* tetragonal BaCu2Se2 [#139]: DFT-HSE06 calculated band gap 1.2 eV; vs experimental value: BaCu2Se2 (Pnma): band gap = 1.63 eV (diffuse reflectance)